MACE-MPA-0 (machine-learned potential) run on Li₂AlIrO₄ (P2/m), ε_biax = -1% in the (100) plane finished: strain energy = 2.207 meV/atom, mean in-plane normal stress in the tension-positive convention = -3.973 GPa
r²SCAN run on GaAlB₂N₄ (Cm) (remark: without LO-TO splitting) finished: highest phonon wavenumber at q = 0 (without LO–TO splitting) = 963 1/cm
PET-OMAD-S (machine-learned potential) run on zinc blende MgSe finished: Hill-averaged shear modulus GH = 11.17 GPa, aggregate Young's modulus Y (VRH) = 30.91 GPa, second-order elastic constant C11 = 52.23 GPa, second-order elastic constant C12 = 40.13 GPa, second-order elastic constant C44 = 16.82 GPa, ν (Hill average) = 0.383
r²SCAN run on Cr₆PdPtN₂ (Fm3̄m) finished: lowest optical-branch frequency at the BZ center (negative for an imaginary mode) = -89.32 1/cm
PBEsol run on CuSiAsSe (R3m) finished: calculated E_gap = 0.0 eV
HSE06 run on Ca2CdZn2Te5 (I-4m2) (remark: without LO-TO splitting) finished: highest phonon wavenumber at q = 0 (without LO–TO splitting) = 243 1/cm
r²SCAN run on B1 CdO, under biaxial strain of -2.25% in the (110) plane, other dimensions fixed (remark: without LO-TO splitting) finished: highest phonon wavenumber at q = 0 (without LO–TO splitting) = 324 1/cm [observed: unstrained CdO (rocksalt, Fm-3m): highest zone-centre phonon = 262 cm⁻¹ (infrared measurements)]
PBEsol run on Sr₂Cu₃O₅ (Cmmm) finished: lowest optical-branch frequency at the BZ center (negative for an imaginary mode) = 61.17 1/cm